First-principles data

We ran r²SCAN+rVV10 on CsBC2N4 [I-42d] and found that its atomic volume is 18 A^3/atom.
We ran r²SCAN on Na₃BN₂ [P4₂/mnm, No. 136] and found that its atomic volume is 14 A^3/atom. In experiments on Na3BN2 (P21/c), the volume is 13.87 Å³/atom (diffraction).
When Ba₂LaRuO₆ [C2/m, No. 12] is calculated with PBE, the atomic volume is 16 A^3/atom. In experiments on Ba2LaRuO6 (P-1), the volume is 15.59 Å³/atom (diffraction).
When Ca₃SiO [Pm3̄m, No. 221] is calculated with r²SCAN, the atomic volume is 21 A^3/atom. Experiment gives Ca3SiO (Pnma) a volume of 20.98 Å³/atom (diffraction).
When Cs3Rb3Au2(N3)4 [C2/m] is calculated with r²SCAN+rVV10, the atomic volume is 22 A^3/atom.
When LiGaGe [P6₃mc, No. 186] is calculated with r²SCAN, the atomic volume is 17 A^3/atom. Measurements on it find a volume of 17.07 Å³/atom (diffraction).
We ran PBE on mercurous sulfate [P2/c, No. 13] and found that its atomic volume is 19 A^3/atom. Experimentally, it has a volume of 16.59 Å³/atom (295 K, diffraction).
When MgGe(BO₃)₂ [P312, No. 149] is calculated with r²SCAN, the atomic volume is 9 A^3/atom.